First-principles data

Li₂MgIn (space group Fm3̄m) / r²SCAN / average volume per atom 18.6 Å³/atom
Ta₂NbMoTe₈ (space group Pm) / vdW-DF3-opt2 / density 8.37 g cm⁻³ / decomposition energy (negative if stable) 18 meV/atom / electronic density of states at the Fermi level N(E_F) 0.47 per eV per atom
HgZrS₂ (space group C2/m) / r2SCAN+rVV10 / enthalpy of formation -1.30 eV/atom
3R-calcium disilicide (space group R3̄m) / rev-vdW-DF2 / total magnetic moment per atom 0.00 μB/atom
ZnAlPSe (space group Pmm2) / DD-r2SCANH with spin-orbit coupling / calculated E_gap 2.41 eV
Bi₁₂OsO₂₀ (space group I23) / G0W0 from r2SCAN / calculated E_g (G0W0, as used in the ionization rates) 1.21 eV / onset energy of fast impact ionization for holes (G0W0) 4.9 eV / G0W0 quasiparticle lifetime of electrons 15 eV above the conduction band minimum 0.73 fs
Nd₃Cu₄Si₄ (space group Immm) / r²SCAN / ρ_el-ph (T = 300 K, lowest-resistivity direction) 23.78 μΩ·cm
Pd₁₆S₇ (space group I4̄3m) / r²SCAN / enthalpy of formation -0.32 eV/atom [measured: formation enthalpy = -579 kJ/mol (give or take 0.016, at 298 K, by high-temperature mixing calorimetry)]
BaPdS2 (space group Cmcm) / r2SCAN+U / shear modulus μ 19 GPa / elastic modulus 50 GPa
BaZnAsH (space group P4/nmm) / DD-r2SCANH with spin-orbit coupling / calculated E_gap 1.03 eV
Y₃C (space group R3̄m), spin-orbit: if heavy / phonons alone in r2SCAN, at 300 K / ρ_ph(300 K) from r2SCAN with any SOC correction 130.38 μΩ·cm / electron mean free path λ at 300 K (r2SCAN, with any SOC correction) 2.5 nm
sodalite-type tetracalcium trialuminate / r²SCAN / shear modulus μ 36 GPa / elastic modulus 96 GPa
Hf6NiTe2 (space group P-62m) / Ziman's formula (on r2SCAN's electron-phonon coupling, with PBEsol's spin-orbit correction) / (1/ρ)(dρ/dT) of the phonon-limited resistivity at 300 K in r2SCAN with any SOC correction 0.352 % per K
MgCdZn₂S₄ (space group I4̄2m) / r2SCANh / clamped-ion dielectric permittivity ε(∞) 4.77 / lowest optical phonon frequency at Γ 78 1/cm / maximum phonon frequency ω_max at Γ (with NAC) 404 1/cm
barium selenate (space group Pnma) / r2SCAN+rVV10 / highest Γ-point phonon frequency without LO–TO splitting 936 1/cm / differential Raman cross-section per unit volume of the most intense peak between 120 and 400 cm⁻¹ 57.9 10⁻⁹ per cm and steradian / fraction of the full spectrum's integrated Raman intensity due to the strongest line from 120 to 400 cm⁻¹ 12 % / total Raman dS/dΩ (non-LO modes, 120–400 cm⁻¹) 122.9 10⁻⁹ per cm and steradian
Zr₃SiC (space group Cmcm) / r²SCAN / enthalpy of formation -0.88 eV/atom
ZrOTe (space group P4/nmm) / r2SCAN with the gap of HSE06, with independent particles / maximum principal long-wavelength index of refraction 3.26 / single-oscillator energy E_0 3.5 eV
Cu₅Sn₂ (space group Cmcm) / GGA-PBEsol / shear modulus μ 38 GPa / elastic modulus 103 GPa
Y6Ni2Pt (space group Immm) / r2SCAN with the coupling to phonons / r2SCAN Sommerfeld coefficient 23.42 mJ/(mol K²)
Sc₂OSe₂ (space group P2₁/c), temperature: 300 / r²SCAN / κ_L along the highest-κ direction at 300 K (r2SCAN, BTE) 3.67 W m⁻¹ K⁻¹ / directionally averaged lattice thermal conductivity κ_l at 300 K for a monoisotopic composition (Peierls–Boltzmann equation, r2SCAN) 3.39 W m⁻¹ K⁻¹ / four-phonon contribution to the total scattering rate of heat-carrying phonons at 300 K (BTE, r2SCAN) 5.6 % / thermal-conductivity-weighted median phonon mean free path at 300 K from r2SCAN BTE calculations 35.7 nm / lattice thermal conductivity along the a axis at 300 K from the Boltzmann transport equation with r2SCAN 3.06 W m⁻¹ K⁻¹ / b-axis κ_l at T = 300 K obtained by solving the BTE with the r²SCAN functional 3.33 W m⁻¹ K⁻¹
YBiSe₃ (space group R3m), wavelength: 850, thickness: 1500, diameter: 30, bias: 3, gap: HSE06, bands: hse06, hole mobility: 10, shift: 0.45 / AMSET (on HSE06's bands) (remark: with an input set by hand) / electron mobility (μ_e) in the PD 30.2 cm² V⁻¹ s⁻¹
LaScHg (space group P4/nmm) / r²SCAN / density 7.47 g cm⁻³ / decomposition energy (negative if stable) -1 meV/atom / electronic density of states at the Fermi level N(E_F) 0.51 per eV per atom
Cu2CdSiTe2Se2 (space group Fmm2) / AMSET without the carriers' screening of phonons (r2SCAN's bands fitted to HSE06's, with spin-orbit coupling) / hole mobility at 300 K (AMSET) 123 cm² V⁻¹ s⁻¹ / (S²σ)_max for hole doping (AMSET, T = 300 K) 7.9 μW/(cm K²) / AMSET thermopower at 300 K for 10¹⁹ cm⁻³ hole doping 221 uV/K / peak p-type ZT at 300 K with an assumed lattice thermal conductivity 0.16 / AMSET hole mobility along the second-best axis at 300 K 87 cm² V⁻¹ s⁻¹ / polar optical phonon scattering rate of holes in the pure crystal at 300 K 31.1 per ps
Nb₆PtGe (space group Pm3̄) / r2SCAN+rVV10 / enthalpy of formation -0.38 eV/atom
BaV₃O₈ (space group P2₁/m) / Boltzmann equation in r2SCAN+U (remark: without scattering by spins) / κ_lat anisotropy ratio (max/min) at 300 K from BTE calculations using r2SCAN with a Hubbard U correction 2.27 / r2SCAN+U phonon thermal conductivity at 300 K in the direction of poorest heat conduction 0.87 W m⁻¹ K⁻¹ / r2SCAN+U BTE lattice thermal conductivity κ_lat at 300 K, averaged over x, y and z 1.38 W m⁻¹ K⁻¹
MgB4 (space group Pnma) / HSE / calculated E_gap 0.66 eV
Sn2BiTe (space group R-3m) / r2SCAN+rVV10 / average volume per atom 30.9 Å³/atom
NaSbI4 (space group P2/c) / r2SCAN+rVV10 / shear modulus μ 6 GPa / elastic modulus 16 GPa
CdZn4S5 (space group R3m), (11-20) surface / r2SCAN+rVV10 / ionisation energy 6.28 eV
thortveitite-type In2Ge2O7 (space group C2/m) / HSE06 with spin-orbit coupling where it matters, over all directions / average electron effective mass 0.29 m0
Cd4ZnTe5 (space group R3m) / a fit to the RPA's screening (on r2SCAN's bands) / inverse screening length μ 1.13 Å⁻¹
ZrSnSe4 (space group P-3m1), (01-14) surface / r²SCAN / specific surface energy 0.31 J/m^2